Calculated properties

tetragonal LaMnSb₂ (space group P4/nmm) by DFT-LDA => formation energy -0.55 eV per atom
hexagonal tungsten ditelluride (WTe₂) (space group P6̄m2) by r2SCAN meta-GGA (remark: doubtful) => hole mass (harmonic mean over directions) 0.585 m_e
monoclinic CuCdAlO₃ (space group Cm) by r2SCAN meta-GGA => volume 12.4 Å³ per atom
monoclinic In₂Al₆As₆BiSb (space group Cm), under +4.5% shear between [100] and [010] by TM => theoretical smallest direct gap 0.275 eV
cubic Ta₇Fe (space group Im3̄m) by r2SCAN meta-GGA => volume 17.0 Å³ per atom
orthorhombic LaZn₂GaAl (space group Imm2), 8 GPa by PET-OMat-S (machine-learned potential) => volume 18.3 Å³ per atom
MnCo2Fe8 (space group C2/m) by r2SCAN meta-GGA => magnetic moment 2.35 μB per atom
Zr2CoNiPb2 (space group P-4m2) by MACE-MPA-0 (machine-learned potential) => shear modulus (Hill average) 52.69 GPa, Young's modulus (Hill average) 138.3 GPa, elastic constant C11 195.5 GPa, elastic constant C12 91.84 GPa, elastic constant C13 85.59 GPa, elastic constant C33 190.7 GPa
tetragonal zirconium germanate (ZrGeO₄) (space group P4/nbm), +1% (001) biaxial strain by r2SCAN+D3(BJ) => energy relative to the unstrained cell 2.875 meV/atom, mean in-plane stress, positive in tension 4.421 GPa
orthorhombic SnGe₃C (space group Imm2) by r2SCAN meta-GGA => theoretical band gap 0.00 eV
B-tantalum pentoxide by G0W0+BSE => binding energy of the lowest direct exciton 0.491 eV, energy of the lowest bright exciton 4.375 eV, refractive index at 589 nm with excitons 2.407; vs measured: Ta2O5 (phase not stated): refractive index = 2.24 (single crystal, at 514.5 nm)
cubic TiFe₄In (space group F4̄3m) by WC (remark: doubtful) => density of states within about 0.2 eV of the Fermi level 0.692 states/eV per atom, spin polarisation near the Fermi level 5.65 %, largest spin moment on one atom 1.708 μB
Y2TaAs3O (space group Immm) by LAK => density of states within about 0.2 eV of the Fermi level 0.087 states/eV per atom
trigonal In₅AlN₃As₃ (space group P3m1), under +3% shear between [0001] and [112̄0] by r2SCAN meta-GGA => mean distance to the nearest neighbour 2.248 Å, shortest distance from N to its first shell of neighbours 1.881 Å, longest distance from N to its first shell of neighbours 2.304 Å
manganese aluminum boride MAB phase (space group Cmmm), -1% uniaxial strain parallel to [001] by DFT (PBEsol) => longest distance from Mn to its first shell of neighbours 2.152 Å, mean transverse strain 0.169 %
triclinic C₁₆H₄Br₄N₄ (space group P1̄), +2.4% (100) biaxial strain by DFT-LDA => theoretical smallest direct gap 1.623 eV
Ca2ZnSn (space group Fm-3m) by r2SCAN meta-GGA => shear modulus (Hill average) 29.66 GPa, Young's modulus (Hill average) 71.00 GPa, elastic constant C11 70.23 GPa, elastic constant C12 23.42 GPa, elastic constant C44 34.75 GPa, Poisson's ratio (Hill average) 0.197
Cr2S3Se (space group P3m1), +1% biaxial strain in the (0001) plane by optB88-vdW => volume 17.5 Å³ per atom
Ga7P6Sb (space group Cm) by GFN1-xTB (tight binding) => volume 23.3 Å³ per atom
Sr2Mg2ZnHg3Si4 (space group Pm) by HSE06 hybrid DFT => density of states within about 0.4 eV of the Fermi level 0.127 states/eV per atom
orthorhombic thallium(I) orthovanadate (Tl₃VO₄) (space group Imm2) by r2SCAN meta-GGA => volume 19.6 Å³ per atom
cubic barium aluminum tantalate (Ba₂AlTaO₆) (space group Fm3̄m) by mBJ => electron effective mass 1.07 electron masses
tetragonal Nb₄O₅ (space group P4₂/nmc), -1.6% (110) biaxial strain by PET-OMat-S (machine-learned potential) => volume 12.1 Å³ per atom; vs measured: unstrained Nb4O5 (P42/nmc): volume = 11.83 Å³/atom (diffraction)
orthorhombic antimony selenoiodide (SbSeI) (space group Pnma), +0.75% (001) biaxial strain by DFT-LDA => volume 29.7 Å³ per atom; vs measured: unstrained SbSeI (Pnma): volume = 31.15 Å³/atom (diffraction)